Computed values

r²SCAN predicts that Ba2CuTaO6 (Fm-3m, No. 225) has a volume of 13.1 Å³/atom.
r²SCAN gives TlCdBr3 (Pnma, No. 62) a volume of 30.6 Å³/atom. Experimentally, TlCdBr3 (Pnma) has a volume of 29.86 Å³/atom (diffraction).
r²SCAN gives RbCu3O2 (C2/c, No. 15) a volume of 20.5 Å³/atom.
r2SCAN+U gives U3WO9(OH)3 (R3) a volume of 13.2 Å³/atom.
r2SCAN+U+rVV10 gives CrNbCl6 (C2/m) a volume of 25.2 Å³/atom.
GGA-PBE predicts that CaMnAs (P4/nmm) has a volume of 19.8 Å³/atom.
GGA-PBE gives zinc-blende BeS (F-43m) a volume of 14.5 Å³/atom.
r2SCAN+U+rVV10 gives CsVBr4 (P4/mbm, No. 127) a volume of 33.4 Å³/atom.
GGA-PBE predicts that Si3B3O9(BO3) (P1, No. 1) has a volume of 27.5 Å³/atom.
r²SCAN predicts that MgBe2H6 (I4/mcm, No. 140) has a volume of 7.7 Å³/atom.
r²SCAN gives Rh3Te8 (R-3, No. 148) a volume of 25.0 Å³/atom.
GGA-PBE gives Cs2ZrCl6 (Fm-3m) a volume of 34.7 Å³/atom. In the lab, Cs2ZrCl6 (Fm-3m) shows a volume of 31.50 Å³/atom (diffraction).